DFT results

According to HSE06 hybrid DFT, Sr2CaCu3O6 [C2/m] has a formation energy per atom of -1.68 eV per atom.
At the r2SCAN+D4 level, the rhombohedral Al2 As5 B2 Ga1(11-20) surface [R3m, rhombohedral] (3.8 Å film) shows an E_vac − E_CBM of 4.24 eV.
According to PET-OMat-S (machine-learned potential), monoclinic Co1 Ge4 Pt7 [Pm, monoclinic] has an arithmetic mean of the Voigt and Reuss shear moduli of 23.05 GPa, a Young's modulus (Voigt–Reuss–Hill average) of 65.91 GPa, a max. Γ phonon freq. (computed cell) of 244.3 cm⁻¹, a ν (Hill average) of 0.430, a vL (polycrystal) of 3.484 km s⁻¹ and a polycrystalline transverse sound velocity of 1.222 km s⁻¹.
According to r2SCAN+D3(BJ), MgBrAt [C2/m] has an electron effective mass m* of 0.22 mₑ.
According to r2SCAN+rVV10, the monoclinic cobalt metagermanate(001) surface (9.9 Å film) has a total magnetic moment per atom of 0.60 μB/atom.
According to HSE06 hybrid DFT, a neutral missing Mg atom (V_{Mg}) in tetragonal Ir3 Mg1 [I4/mmm, tetragonal] (32-atom cell, Ir-rich) (remark: doubtful: it includes the strain energy of another functional's geometry) has an energy of formation of 2.43 eV.
According to r2SCAN meta-GGA, a neutral Cl antisite on the Ge site (Cl_{Ge}) in a sheet of Cl2 Ge1 Y2 (45-atom cell) has a z_max − z_min of the atomic positions of 6.434 Å, an average outward movement of the atoms coordinating the defect site of 0.146 Å and a maximum displacement of a host atom from its unrelaxed position of 0.166 Å.
At the DFT (PBEsol) level, the monoclinic Ag7 Au2 Ga2(010) surface [C2/m, monoclinic] (4.0 Å film) (remark: doubtful) shows a WF of 4.42 eV.
At the HSE06 hybrid DFT level, the tetragonal Ca4 In1 Zn3(100) surface [I4/mmm, tetragonal] (7.8 Å film) shows an electronic density of states near the Fermi level (within about 0.2 eV) of 0.675 states/eV per atom.
At the r2SCAN+rVV10 level, B at the Ga position (B_{Ga}) (next to 4 As) in rhombohedral Al4 As5 Ga2 Sb1 [R3, rhombohedral] (1 in 8) shows a substitution energy E_sub of 1.93 eV.
At the HSE12s level, the (010) surface of NbW3Mo6 [P21/m] (4.4 Å film) shows an electronic density of states near the Fermi level (within about 0.2 eV) of 0.894 states/eV per atom.
According to rev-vdW-DF2, orthorhombic Cl1 I1 N2 Zr2 [Pmm2, orthorhombic] has a computed electronic band gap of 1.32 eV.
At the DFT (PBEsol) level, La at the Ba position (La_{Ba}) in tetragonal Ba1 Cu1 Sn1 [P4/nmm, tetragonal] (1 in 8) shows a substitution energy E_sub of -0.39 eV.
According to DFT (PBEsol), the (110) surface of Ti4AgAl5 [P4/mmm] (4.0 Å film) has a surface energy σ of 1.71 J m⁻².
According to DFT-LDA, rhombohedral Ge3 Te4 [R-3m, rhombohedral] has an electronic density of states near the Fermi level (within about 0.4 eV) of 0.531 states/eV per atom.
At the r2SCAN+rVV10 level, As at the Al position (As_{Al}) in cubic NiAl2O4 (nickel aluminum oxide) [Fd-3m, cubic] (6.25% As) shows an electronic density of states near the Fermi level (within about 0.4 eV) of 0.012 states/eV per atom, a total magnetization of the cell of 16 Bohr magnetons and a largest local magnetic moment (spin contribution) of 1.667 Bohr magnetons.
At the r2SCAN meta-GGA level, Mg3AuZn8 [R3m] shows a formation energy per atom of -0.15 eV per atom.
According to r2SCAN meta-GGA, the (100) facet of tetragonal MoB (molybdenum monoboride) [I4_1/amd, tetragonal] (7.8 Å film) has a WF of 4.36 eV.
According to DFT (PBEsol), Br at the S position (Br_{S}) in cubic Np4 O3 S1 [Pm-3m, cubic] (1 in 4) has a total magnetization of the cell of 53.86 Bohr magnetons and a largest local magnetic moment (spin contribution) of 3.192 Bohr magnetons.
At the r2SCAN meta-GGA level, the tetragonal Fr1 H2 Na1(100) surface [P4/nmm, tetragonal] (18.0 Å film) shows a computed electronic band gap of 3.03 eV.
According to HSE06 hybrid DFT, D019 Ni3In has an electronic density of states near the Fermi level (within about 0.2 eV) of 0.377 states/eV per atom, a spin polarization around the Fermi energy of -32.59 % and a largest local magnetic moment (spin contribution) of 0.629 Bohr magnetons.
At the DFT-LDA level, trigonal Bi1 Ga1 O6 Te1 [P312, trigonal] shows a computed widest gap in the density of states around EF of 2.277 eV and a computed occupied-unoccupied gap of 2.277 eV. Measurements on Bi1 Ga1 O6 Te1 (P312) find a band gap of 3.49 eV (298 K, UV-vis diffuse reflectance).
At the r2SCAN+D3(BJ) level, Ba at the Cs position (Ba_{Cs}) in monoclinic Au1 Cs1 H3 N1 [C2/c, monoclinic] (1 in 8) shows a computed occupied-unoccupied gap of 0.000 eV.
At the r2SCAN50 level, Ba at the Rb position (Ba_{Rb}) (site 2 of 2) in rhombohedral H5 K1 Rb4 [R-3m, rhombohedral] (1 in 12) (remark: doubtful) shows a total magnetization of the cell of 0.500 Bohr magnetons and a largest local magnetic moment (spin contribution) of 0.024 Bohr magnetons.